wurtzite mercury telluride (space group P63mc, no. 186) (ε_biax = +1.5% in the (11-20) plane) was studied in PBE+D3(BJ) (remark: without LO-TO splitting), where its highest phonon wavenumber at q = 0 (without LO–TO splitting) equals 132 cm^-1. In the lab, HgTe (zinc blende, F-43m) shows a highest zone-centre phonon of 116 cm⁻¹ (film, 1.5 K, resonant Raman scattering). Within PBE, CsNaCl2 (space group R-3m) (+3% biaxial strain in the (0001) plane) (remark: without LO-TO splitting) is found to have a highest phonon wavenumber at q = 0 (without LO–TO splitting) of 147 cm^-1. Within SevenNet-0 (machine-learned potential), monoclinic MnFeAlSb (space group P21, no. 4) (remark: without LO-TO splitting) is found to have a highest phonon wavenumber at q = 0 (without LO–TO splitting) of 364 cm^-1. alpha-magnesium chloride (space group R-3m, no. 166) (P = 1 GPa) was studied in MACE-MPA-0+D3(BJ) (machine-learned potential) (remark: without LO-TO splitting), where its highest phonon wavenumber at q = 0 (without LO–TO splitting) equals 330 cm^-1. Within PBEsol, Rb2SnBr4Cl2 (space group I4/mmm) (remark: without LO-TO splitting) is found to have a highest phonon wavenumber at q = 0 (without LO–TO splitting) of 288 cm^-1. Within PBEsol, trigonal Cu2GaScO4 (space group P-3m1, no. 164) (remark: without LO-TO splitting) is found to have a highest phonon wavenumber at q = 0 (without LO–TO splitting) of 744 cm^-1. orthorhombic HfCoSi2 (space group Pmma, no. 51) was studied in SevenNet-l3i5 (machine-learned potential) (remark: without LO-TO splitting), where its highest phonon wavenumber at q = 0 (without LO–TO splitting) equals 437 cm^-1. Within PBEsol, tetragonal ordered Sc0.5In0.5N (space group P4/mmm, no. 123) (under uniaxial strain of +2% in the [001] direction) (remark: without LO-TO splitting) is found to have a highest phonon wavenumber at q = 0 (without LO–TO splitting) of 473 cm^-1. TaTi2CN2 (space group P3m1) was studied in MACE-MPA-0 (machine-learned potential) (remark: without LO-TO splitting), where its highest phonon wavenumber at q = 0 (without LO–TO splitting) equals 547 cm^-1. Within PBEsol, In2ScAlN4 (space group Pm) (on the lattice of In2GaAlN4) (remark: without LO-TO splitting) is found to have a highest phonon wavenumber at q = 0 (without LO–TO splitting) of 686 cm^-1. Within LDA, SnSi3 (space group P3m1) (-0.8% uniaxial strain along [11-20]) (remark: without LO-TO splitting) is found to have a highest phonon wavenumber at q = 0 (without LO–TO splitting) of 462 cm^-1. rhombohedral ScZnInO4 (space group R3m, no. 160) (under uniaxial strain of -0.8% in the [11-20] direction) was studied in PBEsol (remark: without LO-TO splitting), where its highest phonon wavenumber at q = 0 (without LO–TO splitting) equals 629 cm^-1. Within PBE, rutile hafnium oxide (remark: without LO-TO splitting) is found to have a highest phonon wavenumber at q = 0 (without LO–TO splitting) of 778 cm^-1. In the lab, HfO2 (monoclinic, P21/c) shows a highest zone-centre phonon of 774 cm⁻¹ (highest Raman-active mode, Raman spectroscopy). high tridymite (silica) (under uniaxial strain of +1.6% in the [0001] direction) was studied in non-SCC DFTB (tight binding) (remark: without LO-TO splitting), where its highest phonon wavenumber at q = 0 (without LO–TO splitting) equals 1267 cm^-1. In the lab, unstrained SiO2 (rutile (stishovite), P42/mnm) shows a highest zone-centre phonon of 967 cm⁻¹ (Raman scattering). trigonal HfZrS3Se (space group P3m1, no. 156) (ε_biax = +1.2% in the (0001) plane) was studied in MACE-MPA-0+D3(BJ) (machine-learned potential) (remark: without LO-TO splitting), where its highest phonon wavenumber at q = 0 (without LO–TO splitting) equals 316 cm^-1. Within MACE-MPA-0 (machine-learned potential), CsCl-type osmium monosilicide (under +3% shear between [110] and [001]) (remark: without LO-TO splitting) is found to have a highest phonon wavenumber at q = 0 (without LO–TO splitting) of 235 cm^-1. A sheet of HfS2 (+1.5% biaxial strain in its plane) was studied in SevenNet-0 (machine-learned potential) (remark: without LO-TO splitting), where its highest phonon wavenumber at q = 0 (without LO–TO splitting) equals 315 cm^-1. tetragonal NbZrN2 (space group P4/mmm, no. 123) was studied in PBEsol (remark: without LO-TO splitting), where its highest phonon wavenumber at q = 0 (without LO–TO splitting) equals 533 cm^-1. orthorhombic HfSnO4 (space group Cmmm, no. 65) was studied in MS2 (remark: without LO-TO splitting), where its highest phonon wavenumber at q = 0 (without LO–TO splitting) equals 779 cm^-1. Within MACE-MPA-0 (machine-learned potential), a sheet of TaTeSe (remark: without LO-TO splitting) is found to have a highest phonon wavenumber at q = 0 (without LO–TO splitting) of 226 cm^-1. Within PET-OMat-S (machine-learned potential), cubic Al2Au (space group Fm-3m, no. 225) (in the unit cell of Al2Cu) (remark: without LO-TO splitting) is found to have a highest phonon wavenumber at q = 0 (without LO–TO splitting) of 316 cm^-1. tetragonal BaHg2As2 (space group I4/mmm, no. 139) was studied in PBEsol (remark: without LO-TO splitting), where its highest phonon wavenumber at q = 0 (without LO–TO splitting) equals 117 cm^-1. Within CHGNet 0.3.0 (machine-learned potential), cubic BaMnWSiO6 (space group F-43m, no. 216) (remark: without LO-TO splitting) is found to have a highest phonon wavenumber at q = 0 (without LO–TO splitting) of 825 cm^-1. Within PBEsol, rhombohedral ordered AlP0.5As0.5 (space group R3m, no. 160) (remark: without LO-TO splitting) is found to have a highest phonon wavenumber at q = 0 (without LO–TO splitting) of 416 cm^-1. GaBP2 (space group P-6m2) was studied in LDA (remark: without LO-TO splitting), where its highest phonon wavenumber at q = 0 (without LO–TO splitting) equals 617 cm^-1. Within WC, orthorhombic MgAg2 (space group Cmcm, no. 63) (P = 12 GPa) (remark: doubtful: it relaxed to a cell whose proportions differ from the given one's by over 8%; without LO-TO splitting) is found to have a highest phonon wavenumber at q = 0 (without LO–TO splitting) of 333 cm^-1. Sc3InN4 (space group P-43m) was studied in PET-OMat-S (machine-learned potential) (remark: without LO-TO splitting), where its highest phonon wavenumber at q = 0 (without LO–TO splitting) equals 600 cm^-1. monoclinic LaCu2InO4 (space group C2/m, no. 12) (+2% equibiaxial strain in (001), other strain components zero) was studied in PBE (remark: without LO-TO splitting), where its highest phonon wavenumber at q = 0 (without LO–TO splitting) equals 582 cm^-1. Within PBEsol, trigonal silver aluminum telluride (space group P-3m1, no. 164) (ε_biax = -1.5% in the (0001) plane) (remark: without LO-TO splitting) is found to have a highest phonon wavenumber at q = 0 (without LO–TO splitting) of 282 cm^-1. Bi2FeInO6 (space group R3) was studied in MACE-MPA-0 (machine-learned potential) (remark: without LO-TO splitting), where its highest phonon wavenumber at q = 0 (without LO–TO splitting) equals 576 cm^-1. h-boron nitride (space group P63/mmc, no. 194) (-1.5% equibiaxial strain in (0001), other strain components zero) was studied in rev-vdW-DF2 (remark: without LO-TO splitting), where its highest phonon wavenumber at q = 0 (without LO–TO splitting) equals 1430 cm^-1. As measured, unstrained BN (hexagonal, P63/mmc) has a highest zone-centre phonon of 1370 cm⁻¹ (Lorentz oscillator parameters from literature infrared data). Within r2SCAN, MnB2 (space group P6/mmm) (-2.4% biaxial strain in the (11-20) plane) (remark: not the ground state; doubtful; without LO-TO splitting) is found to have a highest phonon wavenumber at q = 0 (without LO–TO splitting) of 746 cm^-1.